Calculations on Sc4Ir7Ge6 (Im-3m) with r2SCAN yield a magnetic moment of 0.00 Bohr magnetons per atom.
Calculations on Dy3SnC (Pm-3m) with r2SCAN+rVV10 yield a volume per atom of 22.9 Å³ per atom.
With PBE, we obtain for K2Ni3Te4 (R-3m) a magnetic moment of 0.00 Bohr magnetons per atom.
Calculations on double perovskite La2CuIrO6 (P21/c) with r2SCAN yield a maximum on-site magnetic moment of 0.58 μB and an absolute spin polarisation at the Fermi level of 100 %. Experimentally, La2CuIrO6 (triclinic double perovskite, P-1) has an ordered moment of 0.69 μB (for Cu, 1.6 K, neutron powder diffraction).